When rhombohedral BaSc2ZrO6 in #155 is calculated with PBE+U+D3(BJ)-ATM (remark: doubtful), the hole eff. mass (directional harmonic avg.) is 0.990 m_0. We ran HSE06@PBE on Sr2BiTaO6 in Pmm2 and found that its calculated energy gap is 2.71 eV. We ran PBE on orthorhombic CrTi2TaC4 in #65 and found that its ΔH_f is -0.60 eV/atom. We ran r²SCAN on sillimanite (Al2SiO5) in Pnma and found that its hole eff. mass (directional harmonic avg.) is 2.481 m_0. We ran PBEsol on marcasite-type RuP2 (+2% uniaxial strain along [100]) and found that its wavenumber of the lowest-lying optical phonon at the Brillouin zone centre (negative if imaginary) is 187.4 cm-1. We ran WC on beta-Si3N4 (at 2 GPa) and found that its calculated energy gap is 4.05 eV. In experiments on Si3N4 (amorphous) at ambient pressure, the band gap is 5.0 eV (approximate value). We ran PBE on tetragonal CoAl3 in #123 (+1.2% uniaxial strain along [100]) and found that its wavenumber of the lowest-lying optical phonon at the Brillouin zone centre (negative if imaginary) is 90.88 cm-1. We ran r2SCAN+D3(BJ) on W3MoS2Te6 in Pm (-3.6% uniaxial strain along [100], other dimensions held) and found that its mean NN distance is 2.572 Å, its minimum first-shell coordination distance d_min of W is 2.391 Å and its largest W–ligand distance in the first coordination shell is 2.803 Å. When ScNbSn2 in Pmn21 is calculated with PET-OMat-S (machine-learned potential), the wavenumber of the lowest-lying optical phonon at the Brillouin zone centre (negative if imaginary) is 59.60 cm-1. When KLiCoO2 in C2/m is calculated with PBE+U, the maximum atom-resolved spin moment is 2.580 μ_B. When tetragonal Sr2ScTaO6 in #123 (+1.8% shear strain between [110] and [001]) is calculated with LDA, the strain-induced change in total energy is 1.009 meV atom⁻¹ and the shear stress τ is 1.409 GPa. When cubic perovskite KCdF3 is calculated with r²SCAN, the bulk modulus is 66 GPa. When monoclinic ScVMo2 in #10 is calculated with SevenNet-l3i5 (machine-learned potential), the ΔH_f is 0.09 eV/atom. We ran revPBE on orthorhombic SbTaO4 in #65 and found that its CBM effective mass is 0.42 m_0. When WZ InP (+2.4% uniaxial strain along [0001]) is calculated with Vashishta (force field), the volume is 26.1 Å^3/atom. In experiments on unstrained InP (F-43m), the volume is 25.27 Å³/atom (diffraction). We ran PBE+D3(BJ) on trigonal ordered Ga0.5Al0.5N in #156 and found that its calculated energy gap is 2.55 eV. We ran r²SCAN on rock-salt CaO in Fm-3m and found that its volume is 13.8 Å^3/atom. In the lab, it shows a volume of 13.91 Å³/atom (diffraction). When tetragonal Ni2Cu in #139 is calculated with LDA (VWN), the magnetic moment is 0.30 Bohr magnetons per atom. When rocksalt AgCl is calculated with r²SCAN, the hole eff. mass (directional harmonic avg.) is 0.709 m_0. When Heusler AuAgZn2 (+2.4% biaxial strain in the (001) plane) is calculated with BLYP, the density of states N(E) averaged over approximately E_F ± 0.2 eV is 0.272 states/eV per atom, the Fermi velocity averaged over the Fermi surface is 13.45 10⁵ m/s and the average of the two in-plane principal stresses (tension taken as positive) is 0.217 GPa. When monoclinic NaKH2O2 in #6 is calculated with PBE+D4, the hole eff. mass (directional harmonic avg.) is 1.672 m_0. We ran LDA+SOC on tetragonal PbZnSTe in #123 and found that its density of states N(E) averaged over approximately E_F ± 0.2 eV is 0.376 states/eV per atom and its Fermi velocity averaged over the Fermi surface is 5.152 10⁵ m/s. When monoclinic HfGeSi2O8 in #10 is calculated with PBEsol, the ΔH_f is -2.62 eV/atom. When SnSiO4 in C2221 is calculated with PBEsol, the CBM effective mass is 0.53 m_0. We ran PET-MAD-S 1.6+D3(BJ) (machine-learned potential) on orthorhombic Cs2HgSe2 in #55 and found that its ΔH_f is -1.06 eV/atom. When monoclinic In4AlGaSe3S3 in #8 (+2% biaxial strain in the (001) plane) is calculated with HSE06@PBE, the calculated energy gap is 1.60 eV. We ran MACE-MPA-0 (machine-learned potential) on TiN (on the lattice of VN) and found that its Hill-averaged shear modulus G_H is 260.0 GPa, its modulus of elasticity (Hill average) is 666.1 GPa, its elastic stiffness c11 is 1043 GPa, its elastic stiffness c12 is 239.8 GPa, its elastic stiffness c44 is 193.0 GPa and its Poisson's ratio (Voigt–Reuss–Hill average) is 0.281. In the lab, unstrained TiN (Fm-3m) shows a shear modulus of 173 GPa (Brillouin scattering) and a Young's modulus of 350 GPa. In the lab, unstrained TiN (cubic, Fm-3m) shows a C11 of 625 GPa, a C12 of 165 GPa, a C44 of 163 GPa and a Poisson's ratio of 0.19. We ran LAK on monoclinic ZrTi3Si2Ge2 in #6 (at 16 GPa) and found that its density of states N(E) averaged over approximately E_F ± 0.2 eV is 0.316 states/eV per atom. We ran SevenNet-l3i5 (machine-learned potential) on Cr4SeTe3 in P4mm (remark: doubtful: it includes the strain energy of another functional's geometry) and found that its ΔH_f is -0.09 eV/atom. We ran PBE on a sheet of WNBr and found that its density of states N(E) averaged over approximately E_F ± 0.2 eV is 0.552 states/eV per atom. When β-MoGe2 is calculated with PBE+SOC, the density of states N(E) averaged over approximately E_F ± 0.2 eV is 0.253 states/eV per atom and the Fermi velocity averaged over the Fermi surface is 3.857 10⁵ m/s. We ran WC on MnP-type NiSi in #62 (+6.75% shear strain between [010] and [100]) and found that its density of states N(E) averaged over approximately E_F ± 0.2 eV is 0.259 states/eV per atom.